With r²SCAN+U+rVV10 shifted to the HSE06 gap, we obtain for TlPbVBr6 [P312, #149] a RI at 589 nm (polarization ⊥ c) of 2.54 and a refractive index for 589 nm light polarised parallel to the c-axis of 2.12. Calculations on ScSeCl [Pmmn, #59] with r²SCAN+rVV10 shifted to the HSE06 gap yield a n (E ∥ a, λ = 589 nm) of 2.55, a n (E ∥ b, λ = 589 nm) of 2.83 and a refractive index for 589 nm light polarised parallel to the c-axis of 2.32. With r²SCAN+U shifted to the HSE06 gap, we obtain for K4CrO4 [P-1, #2] a principal index of refraction at λ = 589 nm with vibration direction 27° from c of 1.71, an index of refraction at 10° to the b-axis for a wavelength of 589 nm of 1.73 and an index of refraction at 37° to the a-axis for a wavelength of 589 nm of 1.75. With r²SCAN shifted to the HSE06 gap, we obtain for TlBiP2S7 [P21/c, #14] an index of refraction at 4° to the a-axis for a wavelength of 589 nm of 2.69, a n (E ∥ b, λ = 589 nm) of 2.72 and a refractive index (589 nm, nearly ⊥ ab plane) of 2.82. With r²SCAN shifted to the HSE06 gap, we obtain for LiBa5GaN3F5 [Pnma, #62] a n (E ∥ a, λ = 589 nm) of 2.34, a n (E ∥ b, λ = 589 nm) of 2.06 and a refractive index for 589 nm light polarised parallel to the c-axis of 2.33. With r²SCAN+rVV10 shifted to the HSE06 gap, we obtain for PdSeICl [P-1] an index of refraction at 34° to the b-axis for a wavelength of 589 nm of 3.96, an index of refraction at 41° to the a-axis for a wavelength of 589 nm of 4.04 and a principal index of refraction at λ = 589 nm with vibration direction 24° from c of 5.14. Calculations on PuO2(NO3) [Imm2] with r²SCAN+rVV10 shifted to the HSE06 gap yield a n (E ∥ a, λ = 589 nm) of 1.82, a n (E ∥ b, λ = 589 nm) of 1.87 and a refractive index for 589 nm light polarised parallel to the c-axis of 1.77. With r²SCAN shifted to the HSE06 gap, we obtain for SrPb2PuO6 [C2/m, #12] a principal index of refraction at λ = 589 nm with vibration direction 9° from c of 2.16, a n (E ∥ b, λ = 589 nm) of 2.23 and a n (λ = 589 nm, E nearly ⊥ bc) of 2.30. Calculations on CsCoRe2O8 [C2/m, #12] with r²SCAN+U shifted to the HSE06 gap yield a refractive index along c* at a wavelength of 589 nm of 2.03, a n (E ∥ b, λ = 589 nm) of 2.31 and a n (E ∥ a, λ = 589 nm) of 2.59. Calculations on NaLiGa2Se4 [I-4, #82] with r²SCAN+rVV10 shifted to the HSE06 gap yield a RI at 589 nm (polarization ⊥ c) of 2.43 and a refractive index for 589 nm light polarised parallel to the c-axis of 2.41. With r²SCAN shifted to the HSE06 gap, we obtain for Ca2ZnSnO5 [Cmc21, #36] a n (E ∥ a, λ = 589 nm) of 1.94, a n (E ∥ b, λ = 589 nm) of 1.94 and a refractive index for 589 nm light polarised parallel to the c-axis of 1.91. Calculations on Sc2SnSe4 [C2/m, #12] with r²SCAN+rVV10 shifted to the HSE06 gap yield a refractive index (589 nm, nearly ⊥ ab plane) of 3.52, an index of refraction at 7° to the a-axis for a wavelength of 589 nm of 3.81 and a n (E ∥ b, λ = 589 nm) of 3.83. Calculations on Fr2SnBrCl5 [I4mm, #107] with r²SCAN+rVV10 shifted to the HSE06 gap yield a RI at 589 nm (polarization ⊥ c) of 1.81 and a refractive index for 589 nm light polarised parallel to the c-axis of 1.83. With r²SCAN+rVV10 shifted to the HSE06 gap, we obtain for CsBiHgTe3 [Cmcm] a n (E ∥ a, λ = 589 nm) of 4.42, a n (E ∥ b, λ = 589 nm) of 3.55 and a refractive index for 589 nm light polarised parallel to the c-axis of 4.53. Calculations on C16H14Cl2N2O2 [P-1, #2] with r²SCAN+rVV10 shifted to the HSE06 gap yield an index of refraction at 26° to the a-axis for a wavelength of 589 nm of 1.56, an index of refraction at 27° to the b-axis for a wavelength of 589 nm of 2.02 and a principal index of refraction at λ = 589 nm with vibration direction 8° from c of 2.73. Calculations on barium molybdate [Pnma, #62] with r²SCAN shifted to the HSE06 gap yield a n (E ∥ a, λ = 589 nm) of 1.97, a n (E ∥ b, λ = 589 nm) of 1.95 and a refractive index for 589 nm light polarised parallel to the c-axis of 1.94. Calculations on Sr2AcPaO6 [P21/c] with r²SCAN shifted to the HSE06 gap yield a refractive index (589 nm, nearly ⊥ ab plane) of 1.90, a n (E ∥ b, λ = 589 nm) of 1.92 and an index of refraction at 6° to the a-axis for a wavelength of 589 nm of 1.93. Calculations on C12H16Cu2N8 [Fdd2] with r²SCAN+rVV10 shifted to the HSE06 gap yield a n (E ∥ a, λ = 589 nm) of 1.80, a n (E ∥ b, λ = 589 nm) of 1.77 and a refractive index for 589 nm light polarised parallel to the c-axis of 1.67. Calculations on KAtF2 [R-3m, #166] with r²SCAN shifted to the HSE06 gap yield a RI at 589 nm (polarization ⊥ c) of 1.62 and a refractive index for 589 nm light polarised parallel to the c-axis of 1.80. Calculations on Cu3P4S3I3 [Pnma, #62] with r²SCAN+rVV10 shifted to the HSE06 gap yield a n (E ∥ a, λ = 589 nm) of 2.66, a n (E ∥ b, λ = 589 nm) of 2.67 and a refractive index for 589 nm light polarised parallel to the c-axis of 2.49. With r²SCAN+rVV10 shifted to the HSE06 gap, we obtain for Ba4PCl5 [Immm] a n (E ∥ a, λ = 589 nm) of 2.14, a n (E ∥ b, λ = 589 nm) of 2.01 and a refractive index for 589 nm light polarised parallel to the c-axis of 2.05. With r²SCAN+rVV10 shifted to the HSE06 gap, we obtain for C15H11NO [P-1, #2] an index of refraction at 20° to the a-axis for a wavelength of 589 nm of 1.61, a principal index of refraction at λ = 589 nm with vibration direction 7° from c of 2.06 and an index of refraction at 26° to the b-axis for a wavelength of 589 nm of 2.37. Calculations on RbIn3Cr2O8(OH)6 [R-3m, #166] with r²SCAN shifted to the HSE06 gap yield a RI at 589 nm (polarization ⊥ c) of 1.90 and a refractive index for 589 nm light polarised parallel to the c-axis of 1.94. As measured, Eu2SiO4 (P21/c) has a refractive index of 1.893 (at 589 nm, middle principal value, 295 K, interference microscopy on immersed wedges). Calculations on europium orthosilicate [P21/c, #14] with r²SCAN shifted to the HSE06 gap yield a refractive index for 589 nm light polarised parallel to the c-axis of 2.00, a n (E ∥ b, λ = 589 nm) of 2.04 and a refractive index n at 589 nm for polarisation normal to (100) of 2.05. Calculations on Ba2SrIn2As4 [C2/m, #12] with r²SCAN+rVV10 shifted to the HSE06 gap yield a principal index of refraction at λ = 589 nm with vibration direction 6° from c of 3.59, a n (E ∥ b, λ = 589 nm) of 3.67 and a n (λ = 589 nm, E nearly ⊥ bc) of 3.86. Calculations on C6H5NO5S [P-1] with r²SCAN+rVV10 shifted to the HSE06 gap yield a principal index of refraction at λ = 589 nm with vibration direction 44° from c of 1.56, an index of refraction at 46° to the a-axis for a wavelength of 589 nm of 1.83 and an index of refraction at 26° to the b-axis for a wavelength of 589 nm of 1.88. With r²SCAN shifted to the HSE06 gap, we obtain for K2Sr2PuO6 [C2/m, #12] a refractive index (589 nm, nearly ⊥ ab plane) of 1.78, an index of refraction at 7° to the a-axis for a wavelength of 589 nm of 1.85 and a n (E ∥ b, λ = 589 nm) of 1.91. Calculations on BiXeF9 [P-1, #2] with r²SCAN+rVV10 shifted to the HSE06 gap yield an index of refraction at 16° to the b-axis for a wavelength of 589 nm of 1.59, a principal index of refraction at λ = 589 nm with vibration direction 23° from c of 1.80 and an index of refraction at 16° to the a-axis for a wavelength of 589 nm of 1.83. Calculations on CsGeSbTe3 [P21/m, #11] with r²SCAN+rVV10 shifted to the HSE06 gap yield a n (E ∥ b, λ = 589 nm) of 3.87, an index of refraction at 36° to the a-axis for a wavelength of 589 nm of 3.59 and a principal index of refraction at λ = 589 nm with vibration direction 13° from c of 4.25. With r²SCAN shifted to the HSE06 gap, we obtain for SrCaCu2As2 [P-3m1, #164] a RI at 589 nm (polarization ⊥ c) of 4.79 and a refractive index for 589 nm light polarised parallel to the c-axis of 4.58. Calculations on C16H19NO3S [P1, #1] with r²SCAN+rVV10 shifted to the HSE06 gap yield a refractive index n at 589 nm for polarisation normal to (100) of 1.59, a principal index of refraction at λ = 589 nm with vibration direction 33° from c of 1.85 and an index of refraction at 24° to the b-axis for a wavelength of 589 nm of 1.93. Calculations on SbAs3Se6 [P21/m, #11] with r²SCAN+rVV10 shifted to the HSE06 gap yield a refractive index for 589 nm light polarised parallel to the c-axis of 3.90, a refractive index n at 589 nm for polarisation normal to (100) of 5.17 and a n (E ∥ b, λ = 589 nm) of 5.28.